[LC-ωPBE] Sn5PbSiO8 [P-4m2], middle pair (remark: doubtful: it includes the strain energy of another functional's geometry): energy of the pair relative to the two isolated defects = 0.049 eV
[PBEsol+SOC] MgZrRhAl [F-43m], neutral Rh-on-Mg antisite, 32-atom cell (remark: doubtful): total magnetic moment per cell = 0.326 μB, largest on-site spin moment = 0.114 μB, largest magnitude of the atomic orbital moment μL = 0.011 μB
[PBEsol] AlNiLa [No. 14], Sn dopant on an Al site, 1-in-8 replacement: energy of substitution = -0.47 eV
[SevenNet-0 (machine-learned potential)] L12 FePd3 [Pm-3m], Bi substituting for Fe, 1 in 8: energy of substitution = -0.58 eV
[MS2] monoclinic yttrium niobate: computed band gap Eg = 3.94 eV; vs experiment: optical gap 4.1 eV (absorbance spectrum)
[HSE06] zircon scandium vanadate: B0 = 162 GPa; vs experiment: bulk modulus 178 GPa (zircon, 300 K, high-pressure powder XRD)
[PBEsol] HfTi2Ag2S6 [No. 162], Mg dopant on a Ti site, doped with 16.7% magnesium: DOS within ~0.4 eV of EF = 0.453 states/eV per atom
[HSEsol] GeS (germanium monosulfide) [No. 156], two-dimensional (2D) nanosheet, 2 ML: computed band gap Eg = 1.86 eV; vs experiment: GeS (Pnma): band gap 1.6 eV (nanostructure, 60 layers, absorption edge)